First-principles data

Crystal	Space group	Case	experiment	Theory	Remark	Result
tetragonal Ag2Ni	I4/mmm	-	-	HSEsol	without LO-TO splitting	highest optical phonon frequency at Γ 213 cm⁻¹
Ca2ZnSnN	P4/mmm	-	-	DFT (r2SCAN)	-	ρ0λ along c 13.72 10⁻¹⁶ Ω m²
CrPt5	P4/mmm	-	-	DFT (LDA)	-	electronic density of states near the Fermi level (within about 0.2 eV) 1.373 states/eV per atom; DOS spin polarization near EF 5.75 %; max. atomic spin moment ms 0.663 μ_B
monoclinic Au5AgS2F4	C2/m	-	-	DFT (r2SCAN)	-	ΔEf -0.5 eV per atom
hexagonal Ru3Ir	P63/mmc	-	-	DFT (r2SCAN)	-	electronic density of states near the Fermi level (within about 0.4 eV) 0.820 states/eV per atom; modulus of rigidity (Hill average) 206.2 GPa; Hill-averaged Young's modulus 517.6 GPa; c11 637.1 GPa; c12 204.8 GPa; c13 193.2 GPa
tetragonal MgSr2BaO	P4/mmm	-	-	DFT (LDA)	doubtful: the cell and its end members may not have kept one structure	mixing energy relative to Ba3MgO and Sr3MgO in the Pm-3m structure -0.007 meV atom⁻¹
rhombohedral ordered Hg0.25Zn0.75S0.75Te0.25	R3m	+1.6% uniaxial strain along [1-100], other dimensions held	-	DFT (r2SCAN)	without LO-TO splitting	highest optical phonon frequency at Γ 322 cm⁻¹
Ga2Sc2AlN5	R3m	-	-	hybrid DFT (HSE06)	-	computed band gap 1.8 eV
hexagonal ZnLuNi	P-62m	-	-	hybrid DFT (HSE06)	-	frequency of the lowest Γ-point optical mode (negative values denote imaginary frequencies) 39.74 cm⁻¹
orthorhombic MoV2O8	Cmm2	-	volume 13.18 Å³/atom (diffraction)	DFT (LDA)	-	V/N 12 Å³ per atom
hexagonal GaBNAs	P-6m2	-	-	DFT (r2SCAN)	doubtful: it includes the strain energy of another functional's geometry	ΔEf 0.1 eV per atom
NaGaO2	I-42d	-2% biaxial strain in the (100) plane	unstrained NaGaO2 (Pna21): volume 13.12 Å³/atom (diffraction)	DFT (LDA)	-	V/N 12 Å³ per atom